* rutile HfO2: PBEsol E_f -3.5 eV atom⁻¹ [experiment: HfO2 (P21/c): formation enthalpy -1145 kJ/mol (298 K, Barin thermochemical tables)]
* Cu6GaSn in P-6m2, 1 + 1 superlattice: WC volume per atom 13 A^3/atom
* ZrTi2VGe4 in Pmmm: r2SCAN+rVV10 electronic DOS in a window of about ±0.4 eV centered on the Fermi energy 0.540 states/eV per atom
* ordered Sn0.5Si0.25Ge0.25C in P3m1, trigonal, (2+2) SL: PBE volume per atom 14 A^3/atom